Calculated properties

r2SCAN+rVV10 run on monoclinic AlGa2AsTe3 (Cm, No. 8) finished: energy of formation = -0.4 eV per atom
r2SCAN+rVV10 run on monoclinic AlCuTeSe (Cc, No. 9) finished: density = 5.12 g/cm³, energy above competing phases = 15 meV/atom, cohesive energy = 3.82 eV/atom
r²SCAN run on PbVF6 (P-1) finished: volume = 15 Å³ per atom
HSE run on cubic YF3 (Pm-3m, No. 221) finished: calculated least direct gap = 9.70 eV
r²SCAN run on MnNi2 (I41/amd), (112) surface finished: surface energy = 2.3 J/m²
r2SCAN+rVV10 run on Mg2CdTe3 (Cc) finished: shear modulus = 13 GPa, Young's modulus = 36 GPa
r²SCAN run on tetragonal Ir4SrB4 (P42/n, No. 86) finished: density of B p states at the Fermi level = 0.0877 per eV per atom of any kind
HSE run on monoclinic SnCdCu2Te2Se2 (C2, No. 5) finished: calculated band gap = 0.7 eV
HSE run on GeSi2Se6 (C2/c) finished: calculated least direct gap = 2.05 eV, calculated band gap with spin-orbit coupling = 2.06 eV
r²SCAN run on rhombohedral CuPd3Ca2 (R-3m, No. 166), (10-11) surface finished: work function = 2.9 eV
r²SCAN run on monoclinic Sc2S3 (C2/m, No. 12) finished: volume = 21 Å³ per atom
r²SCAN run on tetragonal CuSrF4 (I4/mcm, No. 140) finished: largest atomic moment = 0.76 μB, magnetisation = 0.00 T, lead of parallel spins over the best other order = -1 meV per magnetic atom
r²SCAN run on monoclinic ordered LiTe0.5S1.5 (P21/c, No. 14), (100) surface finished: surface energy = 0.2 J/m²
r2SCAN+rVV10 run on hexagonal AuCaAs (P63/mmc, No. 194) finished: bulk modulus = 72 GPa
r²SCAN run on orthorhombic Ga3Ni2Dy3 (Cmcm, No. 63) finished: energy of formation = -0.7 eV per atom
r²SCAN run on tetragonal Ru3CoEu2Ge4 (P-4m2, No. 115) finished: volume = 18 Å³ per atom
r2SCAN+U run on monoclinic VB2O4 (C2/c, No. 15) finished: largest atomic moment = 2.18 μB, magnetisation = 0.00 T, lead of parallel spins over the best other order = -231 meV per magnetic atom
r²SCAN run on tetragonal FeMn2B2 (P4/mbm, No. 127) finished: net moment = 1.3 μB per atom
r²SCAN run on B-phase VO2 finished: bulk modulus = 172 GPa [expt.: VO2 (C2/m): bulk modulus = 129.1 GPa (nanostructure, X-ray diffraction in a diamond anvil cell)]
r²SCAN run on orthorhombic CoSc2P (Amm2, No. 38) finished: net moment = 0.0 μB per atom
r2SCAN+D4 run on monoclinic C5H8S2 (P21/c, No. 14) finished: lattice energy = 79.7 kJ/mol
r²SCAN run on orthorhombic Li2SiO3 (Cmc21, No. 36) finished: energy of formation = -2.7 eV per atom [expt.: formation enthalpy = -1648.1 kJ/mol (298 K)]
GGA-PBEsol run on cubic Cr2MgO4 (Fd-3m, No. 227), (100) surface finished: surface energy = 1.4 J/m²
DFT (HSE06) run on Al2CoO4 spinel finished: band gap of the HSE06 run from which G0W0 starts = 5.11 eV